Experimentally, ZrO2 (phase not stated) has a formation enthalpy of -260 kcal/mol, or -3.76 eV/atom. PBEsol gives rutile-type ZrO2 [P42/mnm] an enthalpy of formation of -3.48 eV/atom.
PBEsol gives trigonal Ga2InSbAs2 [P3m1] a volume of 26.5 Å³ per atom.
MACE-MPA-0 (machine-learned potential) predicts that tetragonal GeAs2S2Te2 [I-4m2] has a volume of 23.8 Å³ per atom.
SevenNet-0 (machine-learned potential) predicts that hexagonal TiWN2 [P-6m2] has a volume of 10.1 Å³ per atom.
PBE predicts that monoclinic RuCo4Cu [C2/m] (-2.4% uniaxial deformation along [100]) has a total magnetic moment per atom of 0.99 μ_B/atom.
rVV10 gives orthorhombic ordered GeS0.5Se0.5 [Pmn2_1] a volume of 23.8 Å³ per atom.
PBEsol predicts that rhombohedral ordered K0.5Li0.5NbO3 [R32] has a conduction-band effective mass of 0.48 m_0.
GW (G₀W₀@PBE) predicts that perovskite potassium zinc fluoride (-1% uniaxial deformation along [001]) has a calculated E_gap of 7.26 eV.
PBE gives orthorhombic Fe2PtPdNi4 [Pmmm] (remark: doubtful: it includes the strain energy of another functional's geometry) an enthalpy of formation of -0.11 eV/atom.
HSE06+D3(BJ)-ATM gives trigonal Mg4As2O9 [P-3] (P-3 atomic arrangement with 67% mixed pairs) (remark: doubtful: it includes the strain energy of another functional's geometry) an energy relative to the P-3c1 ordering with 50% unlike pairs of 69.73 meV per atom.
When FeTa2O6 (P42/mnm) is measured, the volume is 11.52 Å³/atom (diffraction). r²SCAN predicts that tapiolite iron(II) tantalate (spin-paired calculation) has a volume of 11.0 Å³ per atom.
PW91 gives cubic Ru3Ge [Pm-3m] (remark: doubtful) a total magnetic moment per atom of 0.21 μ_B/atom.
PBE+D3(BJ) gives tetragonal In2BiF [P4/nmm] ((001)-plane biaxial strain: -2.4%) a density of states within about 0.2 eV of the Fermi energy of 0.256 states/eV per atom, a strain energy of 7.335 meV per atom and an average in-plane stress (tensile positive) of -1.764 GPa.
In experiments on CoNbO4 (C2/m), the volume is 11.76 Å³/atom (diffraction). PBE+U predicts that monoclinic CoNbO4 [C2/m] has a volume of 12.2 Å³ per atom.
rev-vdW-DF2 predicts that orthorhombic AgLiTa2S6 [Cmmm] (at p = 6 GPa) has a density of states within about 0.2 eV of the Fermi energy of 0.208 states/eV per atom.
SevenNet-0 (machine-learned potential) gives cubic AuCu2Ti [F-43m] a volume of 14.6 Å³ per atom.